Calculated properties

With PBEsol, we obtain for MoNSiW (Pmm2, orthorhombic) a ν_VRH of 0.336, a longitudinal wave speed cL in a polycrystal of 6.159 km s⁻¹, an aggregate shear-wave velocity VS of 3.062 km s⁻¹ and a θD^el of 439.7 K.

With PBEsol, we obtain for antifluorite potassium selenide (Fm-3m, cubic) a ν_VRH of 0.285, a longitudinal wave speed cL in a polycrystal of 3.516 km s⁻¹, an aggregate shear-wave velocity VS of 1.927 km s⁻¹ and a θD^el of 192.3 K.

Calculations on BN (F-43m) (at 10 GPa) with PBEsol yield a ν_VRH of 0.136, a longitudinal wave speed cL in a polycrystal of 16.37 km s⁻¹, an aggregate shear-wave velocity VS of 10.63 km s⁻¹ and a θD^el of 1940 K. Experiment gives BN (F-43m) a Poisson's ratio of 0.12 (single crystal, dense-aggregate value from single-crystal elastic constants). Experiment gives BN (zinc blende, F-43m) at ambient pressure a longitudinal speed of sound of 16 km/s (orientational average, inelastic X-ray scattering) and a transverse speed of sound of 10780 m/s, or 10.78 km/s (average calculated from measured elastic moduli). Experiment gives BN (zincblende, F-43m) at ambient pressure a Debye temperature of 1700 K (derived from infrared spectrum, infrared spectroscopy).

Calculations on Ca3GeP (Pm-3m, cubic) with r2SCAN yield a ν_VRH of 0.240, a longitudinal wave speed cL in a polycrystal of 5.418 km s⁻¹, an aggregate shear-wave velocity VS of 3.167 km s⁻¹ and a θD^el of 333.1 K.